Calculations on monoclinic ZrHf2S6 [#8] with DSH yield a calculated band gap of 1.97 eV.
With PBEsol+DMFT, we obtain for trigonal Mn2ZrO6 [#162] (under an applied pressure of 2.5 GPa) (remark: not the ground state) a largest lasting moment of a d shell in the paramagnet of 2.901 μB and a largest instantaneous moment of a d shell of 3.104 μB.
Calculations on tetragonal CdPd5 [#123] with MS2 yield a density of states within about 0.2 eV of the Fermi level of 1.205 states/eV per atom.
With SG4, we obtain for tetragonal PdWSi2 [#123] (remark: without LO-TO splitting) a highest zone-center phonon of 347 cm-1.
Calculations on α-SrSiO3 [C2/c] (+2.4% biaxial strain in the (001) plane) with r²SCAN yield a lattice constant a of 12.64 Å, a lattice constant b of 7.324 Å, a lattice constant c of 10.73 Å, a density of 3.548 g/cm³, a mean distance to the nearest neighbour of 1.791 Å and a shortest distance from Si to its first shell of neighbours of 1.592 Å. Measurements on SrSiO3 (C2/c) find a = 12.305, b = 7.129, c = 10.861 Å (single crystal, single-crystal diffraction, on the paper's own axes). Measurements on unstrained SrSiO3 (monoclinic, C2/c) find a density of 3.65 g/cm³.
With LDA, we obtain for cubic PdRuP [#216] a volume of 13.9 Å³/atom.
With PBEsol, we obtain for cubic Cu2LaMg [#225] (+3.6% equibiaxial strain in (111)) a lowest optical phonon at the zone centre (negative if imaginary) of 44.46 cm⁻¹.
With PBEsol, we obtain for Sb2S5 [Fdd2] a hole mass (harmonic mean over directions) of 1.417 m_e, a shear modulus (Hill average) of 2.77 GPa, a Young's modulus (Hill average) of 7.27 GPa, a Poisson's ratio (Hill average) of 0.309 and a longitudinal speed of sound in a polycrystal of 1.946 km/s.